Formula & Space group & System & Theory & Volume [Å^3/atom] & lab value \\
\hline
MgPtNiIn & F$\bar{4}$3m & +2% uniaxial strain along [111] & PET-OMAD-S (machine-learned potential) & 16 & - \\
GeSiO$_4$ & I4$_1$md & -1.5% biaxial strain in the (001) plane & rigid-ion Morse (force field) & 9 & - \\
MnFe & C2/m & - & r2SCAN & 10 & - \\
NbRuCoAl & F$\bar{4}$3m & - & LAK & 15 & - \\
Sc5OsPd4 & P4/mmm & - & r2SCAN & 18 & - \\
TaP (tantalum phosphide) & Cmcm & +1% biaxial strain in the (001) plane & PBEsol & 15 & - \\
C4HClN2S2 & P21/c & - & LDA & 15 & volume = 16.40 Å³/atom (100 K, diffraction) \\
Zr$_4$SiCdC$_2$ & P$\bar{6}$m2 & - & PBEsol & 17 & - \\
bcc silver & - & at 10 GPa & rSCAN & 16 & Ag (Fm-3m) at ambient pressure: volume = 17.06 Å³/atom (diffraction) \\
Sr$_6$TaS$_8$ & Fm$\bar{3}$m & - & SOGGA & 27 & - \\
Ti$_3$GaC & Pm$\bar{3}$m & - & r²SCAN+SOC & 14 & - \\
Fe$_7$Al & Fm$\bar{3}$m & - & OFR2 & 12 & - \\
Ba2Au4Zn3Ga & P-4m2 & - & PBEsol & 22 & - \\
Heusler MnCo$_2$Ge & - & -3% biaxial strain in the (001) plane & MS-PBEl & 11 & - \\
Ba4Al6O12Te & I-43m & - & PBEsol & 19 & - \\
C$_5$H$_5$Cl$_3$Ti & P2$_1$/m & at 1.5 GPa & HSE06+D3(BJ) & 13 & C5H5Cl3Ti (P21/m) at ambient pressure: volume = 14.71 Å³/atom (296 K, diffraction) \\
WTa5Al2 & P-4m2 & - & PBEsol & 17 & - \\
delafossite silver gallium oxide & R$\bar{3}$m & - & HSE06 & 12 & AgGaO2 (Pna21): volume = 13.59 Å³/atom (293 K, diffraction) \\
Ca$_4$SbBr$_5$ & C2/m & -1.5% uniaxial strain along [010] & r2SCAN & 33 & - \\
ZnTe & P6422 & - & SevenNet-l3i5 (machine-learned potential) & 27 & ZnTe (F-43m): volume = 28.22 Å³/atom (diffraction) \\
Cs4Li3AgTi2Te8 & C2 & +1% biaxial strain in the (001) plane & PBEsol & 35 & - \\
CdHg$_3$STe$_3$ & Pmm2 & - & r2SCAN & 33 & - \\
P$_2$SSe$_2$ & C2/m & at 0.5 GPa & rev-vdW-DF2 & 21 & - \\
Ga$_3$AlNSb$_3$ & R3m & - & PBEsol & 24 & - \\